First-principles data

Formula & Space group & System & Method & Remark & Result & experiment \\
\hline
Nd(OH)2F & P21/m & - & HSE06 & 4f levels left out & theoretical direct band gap 6.39 eV & - \\
tetragonal Mg1 Pb4 Se5 & I4, No. 79 & - & HSE06 & - & theoretical direct band gap 1.47 eV & - \\
hexagonal aluminium phosphide (AlP) & P6$_3$mc, No. 186 & temperature: 300 & Boltzmann equation in r²SCAN+rVV10 & - & average lattice thermal conductivity at 300 K (r2SCAN+rVV10) 85.8 W/m-K; minimum over directions of the lattice thermal conductivity κ$_l$ at 300 K from r2SCAN Boltzmann transport 76.20 W/m-K; κ$_L$ anisotropy (max/min) at 300 K from the r²SCAN phonon BTE 1.19; ⟨Γ/ω⟩ (phonon BTE, r2SCAN, 300 K) 0.30 %; relative coherence contribution to the lattice thermal conductivity at 300 K (BTE, r2SCAN) 0.00 % & AlP (zincblende, F-43m): thermal conductivity = 0.9 W/(cm K) \\
orthorhombic Cu2 La2 O5 & Pna2$_1$, No. 33 & - & r²SCAN+U & - & cell volume per atom 15 Å3/atom & Cu2 La2 O5 (Pbam): volume = 12.53 Å³/atom (diffraction) \\
Sc2NbRu3 & Cmmm & - & r²SCAN & - & cell volume per atom 16 Å3/atom & - \\
tetragonal Er2 Mo2 O7 & I4$_1$/a, No. 88 & - & r²SCAN+U, at 300 K with vibrations & - & vibrationally corrected r²SCAN+U equilibrium volume at 300 K 12.31 Å3/atom & - \\
rhombohedral Mo1 Na1 O2 & R-3m, No. 166 & - & r²SCAN+U & - & cell volume per atom 12 Å3/atom & - \\
monoclinic Ba1 O10 Si3 Y2 & P2$_1$/m, No. 11 & - & HSE06 & - & cell volume per atom 14 Å3/atom & volume = 13.51 Å³/atom (293 K, diffraction) \\
monoclinic K2 Pr1 S4 Sb1 & P2$_1$, No. 4 & - & r²SCAN+rVV10 & - & B$_0$ 32 GPa & - \\
orthorhombic Ca3 O4 Y1 & Cmmm, No. 65 & - & r²SCAN, from the optical spectrum & - & Drude plasma frequency 4.11 eV & - \\
tetragonal Ge1 O6 Ti2 & I4$_1$/amd, No. 141 & (103)-oriented surface & r²SCAN+rVV10 & - & surface energy 1.0 J m-2 & - \\
AcCd2Ga2 & I4/mmm & spin-orbit: if heavy & the Boltzmann equation for a metal (r²SCAN, scaled by Ziman's formula, with PBEsol's spin-orbit correction) & - & electrical resistivity due to phonon scattering at 77 K in the Ziman approximation, using r2SCAN with any correction for spin-orbit interaction 2.97 uOhm cm & - \\
tetragonal Au2 Ga3 In1 & P-4m2, No. 115 & - & r²SCAN & - & D$_{calc}$ 9.83 g cm⁻³; E$_{hull}$ (compound itself excluded from the hull) 23 meV/atom; cohesive energy per atom 3.18 eV per atom; DOS at the Fermi level 0.30 per eV per atom & - \\
tetragonal phosphoryl nitride (PON) & P4$_1$, No. 76 & - & r²SCAN & - & r2SCAN Boltzmann-transport lattice thermal conductivity κ$_l$ along the best-conducting direction at 300 K 16.36 W/m-K & - \\
orthorhombic Ir4 Ni1 W5 & Pmma, No. 51 & - & r²SCAN & - & net spin moment 0.0 μB/atom & - \\
tetragonal In1 Nb2 Zr2 & P4/nmm, No. 129 & - & r²SCAN & - & E$_{hull}$ (compound itself excluded from the hull) 48 meV/atom; DOS at the Fermi level 0.90 per eV per atom & - \\
tetragonal H4 Na2 Pd1 & I4/mmm, No. 139 & - & r²SCAN+rVV10 & - & B$_0$ 25 GPa & - \\
triclinic Ca1 Ir4 Sb10 Sn2 & P1, No. 1 & - & r²SCAN & - & enthalpy of formation -0.5 eV per atom & - \\
tetragonal Ag1 Cu2 P1 Se4 & I-42m, No. 121 & temperature: 600, bands: hse06, carriers: holes, doping: 19 & perturbation theory (r²SCAN) & - & high-frequency dielectric constant used as input to AMSET 11.5 & - \\
tetragonal Ca1 Co1 N1 & P4$_2$/mmc, No. 131 & temperature: 300 & r²SCAN & without scattering by spins & r2SCAN Boltzmann-transport lattice thermal conductivity κ$_l$ along the best-conducting direction at 300 K 29.18 W/m-K; isotropic average of the lattice thermal conductivity tensor at 300 K without isotopic disorder (phonon Boltzmann equation, r2SCAN meta-GGA) 22.24 W/m-K; BTE-calculated LTC along the a axis at 300 K using r2SCAN 29.18 W/m-K; lattice thermal conductivity along the b axis at 300 K (BTE, r2SCAN) 29.18 W/m-K; κ$_{ph}$ ∥ c (300 K, BTE, r2SCAN) 7.50 W/m-K & - \\
hexagonal As2 Be1 Hf2 & P6$_3$/mmc, No. 194 & - & r²SCAN & - & enthalpy of formation -0.7 eV per atom & - \\
orthorhombic Nd1 Pt1 Se3 & Cmcm, No. 63 & - & r²SCAN & - & B$_0$ 94 GPa & - \\
cubic B1 Sc3 Sn1 & Pm-3m, No. 221 & (310)-oriented surface & GGA-PBEsol & - & work function φ 3.4 eV & - \\
hexagonal Ag2 Li1 Pt2 & P6$_3$/mmc, No. 194 & - & r²SCAN & - & enthalpy of formation -0.3 eV per atom & - \\